WC gives the (11-20) IrRbTe2 surface (R-3m) (10.3 Å film) an ionisation energy of 3.31 eV.

r2SCAN predicts that Co5V4 (I4/mmm) has a heat of formation of -0.03 eV/atom.

PBEsol predicts that a neutral missing Ni atom (VNi) (site 2 of 2) in GaNi6Ta (P-6m2) (24-atom cell) has a D(E) averaged from about 0.4 eV below to about 0.4 eV above EF of 0.624 states/eV per atom.

HSE06 gives a Zn substitutional on Mn (ZnMn) in MnCa2SbO6 (P21/m) (1 in 4) (remark: not the ground state; doubtful: the cell isn't fully relaxed) a calculated max. energy gap near EF of 0.520 eV, a calculated electronic gap between occupied and empty levels of 0.000 eV, a net spin magnetization integrated over the cell of 11 μ_B and a max. atomic spin moment ms of 3.644 μ_B.

HSE06 predicts that a neutral Ti-on-Ag antisite in Ti2AgAl3 (P3m1) (24-atom cell) has a D(E) averaged from about 0.4 eV below to about 0.4 eV above EF of 0.514 states/eV per atom.

r2SCAN+SOC gives a neutral Al vacancy (next to 5 Ag and 7 Al) in Ag3Al5 (P2/m) (32-atom cell, Ag-rich) (remark: doubtful: it includes the strain energy of another functional's geometry) a formation enthalpy of 0.79 eV.

HSE06 predicts that neutral C in an interstitial position (C_{i}) in RhRu2 (P-3m1) (54-atom cell, Rh-rich) (remark: doubtful: it includes the strain energy of another functional's geometry) has a formation enthalpy of 1.44 eV.

r2SCAN predicts that a Sn substitutional on In (SnIn) in InMg3 (P63/mmc) (1 in 12) has a D(E) averaged from about 0.4 eV below to about 0.4 eV above EF of 0.408 states/eV per atom.

r2SCAN predicts that AlCoU (P-62m) (remark: doubtful) has a calculated band gap Eg of 0.00 eV. Experiment gives AlCoU (P-62m) a band gap of 0 eV (a metal, no gap).

PBEsol predicts that silver(II,III) oxide (P21/c) has a D(E) averaged from about 0.4 eV below to about 0.4 eV above EF of 0.437 states/eV per atom.

HSE06+D3(BJ) predicts that a Bi substitutional on Hg (BiHg) in montroydite (mercuric oxide) (Pnma) (1 in 16) (remark: doubtful: it includes the strain energy of another functional's geometry) has a substitutional energy of -0.50 eV.

HISS gives the (101) Al5Pt4Rh surface (P4/m) (8.5 Å film) a D(E) averaged from about 0.2 eV below to about 0.2 eV above EF of 0.220 states/eV per atom.

HSE06 predicts that ZrGeO4 (I41/a) has a length of lattice vector a of 4.862 Å, a unit-cell edge length c of 10.55 Å, a volumetric mass density of 6.067 g/cm³, a mean NN distance of 1.830 Å and an average distance from Zr to its 8 nearest neighbors of 2.203 Å. Experimentally, it has a = 4.87, c = 10.57 Å (scheelite type).

LDA predicts that ordered Cs0.5Li0.5AgBr2 (I222) (remark: doubtful: it includes the strain energy of another functional's geometry) has a heat of formation of -1.13 eV/atom.

HSE06 gives the (11-20) CuNb2CS2 surface (P3m1) (10.0 Å film) (remark: doubtful: it includes the strain energy of another functional's geometry) a specific surface energy of 1.44 J/m^2.

r2SCAN predicts that a Ge substitutional on Al (GeAl) (9-fold site) in Al5NiLa3 (P31m) (1 in 15) has a substitutional energy of -1.09 eV.

HISS gives a Ti substitutional on Mo (TiMo) in Mo6SrSe8 (R-3) (1 in 12) (remark: doubtful: the average over energy may be far from the value at the Fermi level itself, and can even change the other way) a D(E) averaged from about 0.4 eV below to about 0.4 eV above EF of 0.106 states/eV per atom.

r2SCAN predicts that the (11-20) GdKS2 surface (R-3m) (4.0 Å film) has an EA of 2.06 eV.

LDA+U gives the (001) gadolinium(III) telluride surface (Pnma) (11.6 Å film) (remark: doubtful: it includes the strain energy of another functional's geometry) a specific surface energy of 0.88 J/m^2.

HSE06 gives a Mg substitutional on Ag (MgAg) (site 3 of 4) in Ag2Pt3 (P1) (1 in 12) (remark: doubtful: it includes the strain energy of another functional's geometry) a substitutional energy of -2.36 eV.

optB86b-vdW gives Br substituting for O (next to 1 Mg and 3 Nb) in Mg3Nb6O11 (P-3m1) (1 in 22) (remark: doubtful) a net spin magnetization integrated over the cell of 0.077 μ_B and a max. atomic spin moment ms of 0.014 μ_B.

BLYP+D3(BJ) gives lithium nitride (P6/mmm) a calculated max. energy gap near EF of 1.421 eV and a calculated electronic gap between occupied and empty levels of 1.421 eV. When it is measured, the band gap is 2.2 eV (300 K).

rev-vdW-DF2 predicts that ordered Sn0.5Ge0.5Se0.5S0.5 (Pc) has a volume per atom of 24.2 A^3/atom.

MACE-MPA-0 (machine-learned potential) gives NiCo4Rh2Ir (I4/mmm) a G_Hill of 127.6 GPa, a Hill Young's modulus EH of 324.1 GPa, an elastic tensor component C11 of 427.8 GPa, an elastic tensor component C12 of 95.97 GPa, an elastic tensor component C13 of 176.5 GPa and an elastic tensor component C33 of 355.6 GPa.